{"formula": "tetragonal SrHfO₃", "sg": "I4/mcm, No. 140", "case": "lattice parameters set to SrTiO₃ values", "xc": "DFT-PBEsol", "εs": 77.5, "measured": "unstrained SrHfO3 (orthorhombic perovskite, Pnma): static permittivity 26.2 (300 K, parallel-plate capacitance)"}
{"formula": "tetragonal CaC₂", "sg": "I4/mmm, No. 139", "xc": "DFT-PBEsol", "εs": 10.0}
{"formula": "LiScPb2O6", "sg": "R3", "xc": "DFT-PBEsol", "remark": "doubtful", "εs": 18.4}
{"formula": "chalcopyrite LiInTe₂", "xc": "DFT-PBEsol", "εs": 10.0, "measured": "static permittivity 7.9 (tetragonal)"}
{"formula": "BeMg3TeS3", "sg": "Amm2", "xc": "DFT-PBEsol", "εs": 7.6}
{"formula": "trigonal InBAl₂N₄", "sg": "P3m1, No. 156", "xc": "DFT-PBEsol", "remark": "doubtful", "εs": 23.9}
{"formula": "monoclinic CaPbHgO₂Cl₂", "sg": "Cm, No. 8", "xc": "DFT-PBEsol", "εs": 15.5}
{"formula": "tetragonal CaSiN₂", "sg": "P4/nmm, No. 129", "xc": "DFT-PBEsol", "remark": "doubtful", "εs": 21.7}